C14H10BrN3O3 (P1): calculated and measured properties

Volume. Calculations give 10.49 Å³/atom with r2SCAN+rVV10. Experiment gives 11.27 Å³/atom (298 K, diffraction).